Computed values

crystal, symmetry, system, measured, method, remark, result
orthorhombic CuBiSCl2, Cmcm, "Sn-for-Bi substitution, 25% Sn substitution", -, PBE+D3(BJ), -, a-axis lattice constant 3.991 Å; unit-cell parameter b 12.38 Å; cell length c 8.560 Å; average distance from the dopant site to its 8 nearest neighbors 2.986 Å; volume change per atom -0.503 %
L12 Fe3Pt, -, -, volume 12.97 Å³/atom (diffraction), PBEsol, -, V/N 12.3 Å³/atom
ScInGa2O6, P-3m1, "F substituting for O (next to 1 Ga and 3 Sc), 1 in 18", -, PBE, -, a-axis lattice constant 3.359 Å; cell length c 12.17 Å; average distance from the dopant site to its 4 nearest neighbors 2.274 Å; volume change per atom 2.072 %
orthorhombic CrO3, Ama2, -, band gap 2.0 eV, r2SCAN+rVV10, -, computed largest gap near EF 2.251 eV; computed E_LUMO − E_HOMO 2.251 eV
W3Al2MoN6, Cm, -, -, AM05, doubtful: it includes the strain energy of another functional's geometry, formation energy -0.73 eV/atom
rhombohedral ordered Mg0.5Zn0.5Se, R3m, "(11-20) facet, slab thickness = 8.3 Å", -, PBE, -, γ_surf 0.36 J/m^2
orthorhombic In2Al5GaAs8, Imm2, -, -, PET-OMat-S (machine-learned potential), -, aggregate compressional wave velocity VP 4.988 km s⁻¹; S-wave velocity of the polycrystalline material 2.837 km s⁻¹; θD from elastic constants 321.1 K
TaNbAsP, Imm2, "neutral As-on-Ta antisite, 36-atom cell, from the pure elements", -, PBE, doubtful: it includes the strain energy of another functional's geometry, formation energy 4.15 eV
trigonal Cd3S2Se, P3m1, "(11-20) facet, slab thickness = 4.3 Å", -, LDA, doubtful: it includes the strain energy of another functional's geometry, γ_surf 0.40 J/m^2
hexagonal close-packed Na, -, -, -, WC, -, mean density of states in a window of roughly ±0.4 eV centred on EF 0.475 states/eV per atom
α-WO3, P4/ncc, "(100) facet, slab thickness = 13.2 Å", WO3 (P21/c): band gap 2.6 eV (n-type), PBEsol, -, computed energy gap 1.07 eV
α-quartz BeF2, P3121, "(0001) surface, 10.4 Å film", -, PW91, -, computed energy gap 7.25 eV
monoclinic Mo3ReS5Te3, Pm, -, -, r2SCAN, doubtful, mean density of states in a window of roughly ±0.4 eV centred on EF 0.318 states/eV per atom
trigonal GaAl5P6, P3m1, "neutral Al vacancy (site 3 of 5), 36-atom supercell, elemental reference states", -, PBE, doubtful: it includes the strain energy of another functional's geometry, formation energy 4.92 eV
L12 MnPt3, Pm-3m, "(111) facet, slab thickness = 11.3 Å", -, LDA (VWN), -, net magnetization 1.09 μB per atom
tetragonal NbP, I41md, "(110) facet, slab thickness = 8.3 Å", -, PBE, -, ionization potential (IP) 3.97 eV
CuPt-ordered GaAlAs2, R3m, "(11-20) surface, 10.2 Å film", -, PBE+D3(BJ), -, E_vac − E_CBM 4.29 eV
β-GaS, -, -, formation enthalpy -209.3 kJ/mol (298 K), r2SCAN+D4, doubtful: it includes the strain energy of another functional's geometry, formation energy -0.82 eV/atom
bcc Fe, -, -, "saturation moment per atom 2.21 μB (α, bcc)", PBEsol, -, net magnetization 2.19 μB per atom
rhombohedral ordered In0.5Al0.5Bi, R-3m, -, -, PBE, -, a-axis lattice constant 4.267 Å; cell length c 22.27 Å; theoretical density 7.939 g/cm3; avg. NN distance rNN 3.021 Å; closest atom–atom distance 2.952 Å
galena (PbS), -, "(001) facet, slab thickness = 5.9 Å", -, LDA, -, avg. NN distance rNN 2.641 Å; film thickness (nucleus to nucleus) 2.800 Å; closest atom–atom distance 2.641 Å
monoclinic RbKRe4As4, C2/m, -, -, LDA, -, a-axis lattice constant 15.10 Å; unit-cell parameter b 3.952 Å; cell length c 7.296 Å; theoretical density 9.123 g/cm3; avg. NN distance rNN 2.654 Å; β (conventional cell) 102.1 deg
trigonal Sc2GaN3, P-3m1, "Cd-for-Ga substitution, on 1 of 4 sublattice sites", -, LDA, -, computed largest gap near EF 0.675 eV; computed E_LUMO − E_HOMO 0.000 eV
tetragonal TiNbC2, P4/mmm, "(110) facet, slab thickness = 6.6 Å", -, r2SCAN, -, mean density of states in a window of roughly ±0.2 eV centred on EF 0.258 states/eV per atom
orthorhombic ordered CdS0.8Se0.2, Imm2, "(100) facet, slab thickness = 8.3 Å", -, PBEsol, -, computed energy gap 1.60 eV
pseudobrookite-type MgTi2O5, -, "(001) facet, slab thickness = 15.2 Å", -, PBE, -, E_vac − E_CBM 3.94 eV
MoS2, -, "neutral Mo vacancy in a sheet, supercell of 36 atoms", -, AM05, -, ionization potential (IP) 5.52 eV
H2FeSO5, C2/c, -, -, r2SCAN, -, largest local magnetic moment (spin contribution) 3.670 μ_B
rock-salt TiN, -, "(110) facet, slab thickness = 8.9 Å", -, revPBE, -, mean density of states in a window of roughly ±0.2 eV centred on EF 0.386 states/eV per atom
monoclinic YTaBr8, P2, -, -, SevenNet-l3i5+D3(BJ) (machine-learned potential), -, bulk modulus 12 GPa
rhombohedral PbSiGe2, R3m, -, -, MACE-MPA-0 (machine-learned potential), -, V/N 26.4 Å³/atom
hexagonal ScCd3, P63/mmc, -, -, r2SCAN, -, computed energy gap 0.00 eV